Computed values

r2SCAN-L predicts that an I substitutional on Te (I(Te)) (next to 3 Cu and 2 Ti) in a sheet of TiCu₂Te₃ (16.7% I substitution) (remark: doubtful) has a work function of 3.96 eV.
SG4 gives Cu₃Au₂(001) surface (space group Immm, no. 71) (film thickness 14.6 Å) a work function of 4.78 eV.
DFT (PBEsol) predicts that the (11-20) surface of Ta2C (space group P-31m) (10.7 Å film) has a work function of 3.67 eV.
DFT (LDA) gives CoAuS₂(010) surface (space group P2/c, no. 13) (film thickness 6.6 Å) a work function of 5.14 eV.
DFT (r2SCAN) gives a slab model of the (110) surface of Y₅Te (~13 Å thick, outermost Y replaced by La) a work function of 2.90 eV.
HSE12s gives PdTi₅(110) surface (space group P4/mmm, no. 123) (film thickness 8.2 Å) a work function of 3.83 eV.
r2SCAN+SOC predicts that HgSnS₂(010) surface (space group P1̄, no. 2) (film thickness 10.4 Å) has a work function of 5.26 eV.
DFT (PBEsol) predicts that a Br substitutional on Te (Br(Te)) (next to 1 V and 2 Zr) in a sheet of VZrTe₄ (sublattice concentration 1/24) has a work function of 4.81 eV.
TASK gives As substituting for Se in a sheet of BeSe (3.12% As) (remark: doubtful) a work function of 5.82 eV.
DFT (PBEsol) predicts that a (101)-oriented surface of linzhiite (FeSi₂) (film thickness 7.1 Å) has a work function of 4.61 eV. When FeSi2 (Cmce) is measured, the work function is 4.7 eV (film, ultraviolet photoelectron spectroscopy).
DFT (PBEsol) predicts that AgF₂(101) surface (space group I4/mcm, no. 140) (film thickness 11.1 Å) (remark: doubtful: the cells may differ in a second way, such as a distortion that only some of them made, so their differences needn't come from the stated change) has a work function of 6.49 eV.
HISS predicts that Ga₂PtZr₂(100) surface (space group P4/mbm, no. 127) (film thickness 6.5 Å) has a work function of 3.55 eV.
DFT (r2SCAN) gives a slab model of the (001) surface of ZnAg₈Au₂ (ca. 12 Å thick, in the ordered crystal's own setting, outermost Ag sites occupied by Cu) a work function of 4.49 eV.
DFT (PBEsol) predicts that ZnNi₄O₅(100) surface (space group C2/m, no. 12) (film thickness 12.8 Å) (remark: not the ground state; doubtful) has a work function of 5.84 eV.
DFT (PBEsol) predicts that a slab model of the (001) surface of In₄RuLa (ca. 15 Å thick, in the ordered crystal's own setting, outermost In sites occupied by Al) has a work function of 3.31 eV.
DFT (PBEsol) gives Al₂Cu₂Ag(100) surface (space group P4/mbm, no. 127) (film thickness 10.7 Å) a work function of 4.50 eV.
HISS gives AgNi₂Co₃(112̄0) surface (space group P6̄m2, no. 187) (film thickness 6.4 Å) (remark: doubtful: the cells may be in different spin or electronic states, so their differences needn't come from the stated change) a work function of 4.08 eV.
r2SCAN+rVV10+SOC gives the (010) surface of La2AlSi (space group Pmc21) (18.2 Å film) a work function of 3.43 eV.
DFT (r2SCAN) predicts that PdBi₂(110) surface (space group Fm3̄m, no. 225) (film thickness 7.2 Å) has a work function of 4.24 eV.
DFT (r2SCAN) gives Ti₆C₃N₂(110) surface (space group C2/m, no. 12) (film thickness 13.0 Å) a work function of 2.89 eV.
DFT (r2SCAN) gives a slab model of the (101̄0) surface of CuZr₆As₂ (ca. 13 Å thick, in the ordered crystal's own setting) a work function of 3.72 eV.
DFT (r2SCAN) predicts that the (100) surface of NbNiAl2 (space group I-4m2) (7.5 Å film) has a work function of 4.03 eV.
DFT (PBEsol) predicts that SnSe(110) surface (space group I4/mmm, no. 139) (film thickness 9.1 Å) has a work function of 4.27 eV. Experimentally, SnSe (Pnma) has a work function of 3.9 eV.
hybrid DFT (HSE06) predicts that Al₂YLa(110) surface (space group P4/mmm, no. 123) (film thickness 10.3 Å) has a work function of 2.96 eV.
DFT (PBEsol) predicts that CoYb₃(100) surface (space group Pnma, no. 62) (film thickness 3.6 Å) has a work function of 2.80 eV.
DFT (r2SCAN) gives AuFe₂Zr₃(101) surface (space group P4/mmm, no. 123) (film thickness 5.9 Å) (remark: doubtful: the cells may be in different spin or electronic states, so their differences needn't come from the stated change) a work function of 3.94 eV.
DFT (PBEsol) gives Ni₂Pt₄Fe₃(100) surface (space group C2/m, no. 12) (film thickness 7.8 Å) a work function of 4.77 eV.
HISS gives the (100) surface of Ir4CuGa3 (space group I4/mmm) (8.5 Å film) a work function of 5.08 eV.
DFT (LDA) predicts that WVAsP(010) surface (space group Pmn2₁, no. 31) (film thickness 5.7 Å) has a work function of 4.92 eV.
hybrid DFT (HSE06) predicts that Zr₃Hf₂ScN₆(010) surface (space group C2/m, no. 12) (film thickness 9.6 Å) has a work function of 2.66 eV.
mTASK gives the (110) surface of ZrNiCuAl (space group F-43m) (8.6 Å film) a work function of 3.48 eV.
DFT (r2SCAN) predicts that Zn₂PdNb(110) surface (space group P4/mmm, no. 123) (film thickness 8.1 Å) has a work function of 4.40 eV.